At the revPBE+D3(BJ) level, Pb₄C₃Ge (Amm2) ([001] axis strained uniaxially by -2%) shows a density of states within about 0.2 eV of the Fermi level of 0.165 states/eV per atom.
According to DFT (PBEsol), CaMgF₄ (Cmmm) has a calculated smallest direct gap of 6.745 eV.
At the GW (G0W0 from PBE) level, 2H-WSe₂ (remark: doubtful) shows a calculated band gap of 1.16 eV. Experimentally, it has a band gap of 1.2 eV (n-type).
According to r2SCAN meta-GGA, Ni₆In₂BiSb (Pmm2) ((100) in-plane biaxial strain of -1%) has a volume of 15.7 Å³ per atom.
According to r2SCAN meta-GGA, ZnIn2S2Se2 (Cmm2) (remark: doubtful: it includes the strain energy of another functional's geometry) has an energy of formation of -0.78 eV per atom.
At the PET-OMAD-S (machine-learned potential) level, MgZn2O3 (Imm2) (-0.8% biaxial strain in the (001) plane) shows a volume of 11.8 Å³ per atom.
At the DFT (PBEsol) level, an atomically thin sheet of PdTaNbS₆ shows a density of states within about 0.2 eV of the Fermi level of 0.170 states/eV per atom.
At the HSE06 hybrid DFT level, Cu₂InAlO₄ (P3̄m1) ((101̄0) in-plane biaxial strain of +3%) shows a calculated band gap of 1.84 eV.
According to PBE+SOC, HfMoCN (P3m1) (remark: doubtful: it includes the strain energy of another functional's geometry) has an energy of formation of -0.70 eV per atom.
At the DFT (PBE) level, Al₂CS (R3m) ([11̄00] axis strained uniaxially by +0.5%) shows a volume of 15.8 Å³ per atom.
According to vdW-DF-cx, InS (P6₃/mmc) has a volume of 26.6 Å³ per atom. As measured, InS (Pnnm) has a volume of 23.29 Å³/atom (diffraction).
At the DFT (PBEsol) level, LaMn₂Co₃ (P6/mmm) shows a density of 8.346 g/cm³, a mean distance to the nearest neighbour of 2.485 Å, a lattice constant a of 5.081 Å, a lattice constant c of 3.787 Å and a mean distance from the Co site to its 8 nearest neighbours of 2.468 Å.
At the DFT (PBE) level, NbAl₅ (P6₃22) ([0001] axis strained uniaxially by -1.6%) (remark: without LO-TO splitting) shows a top optical phonon of 375 cm⁻¹.
At the SevenNet-l3i5 (machine-learned potential) level, CuInSnO4 (Pmc21) shows an energy of formation of -1.25 eV per atom.
At the GFN1-xTB (tight binding) level, SnSi5C6 (Cm) (-1% biaxial strain in the (001) plane) shows a hole mass (harmonic mean over directions) of 0.775 m_e, an energy relative to the unstrained cell of 3.365 meV/atom and a mean in-plane stress, positive in tension of -4.759 GPa.
At the PET-MAD-S 1.6 (machine-learned potential) level, NbSiC₂ (R3m) shows a shear modulus (Hill average) of 96.29 GPa, a Young's modulus (Hill average) of 248.3 GPa, an elastic constant C11 of 347.5 GPa, an elastic constant C12 of 72.88 GPa, an elastic constant C13 of 138.9 GPa and an elastic constant C33 of 386.8 GPa.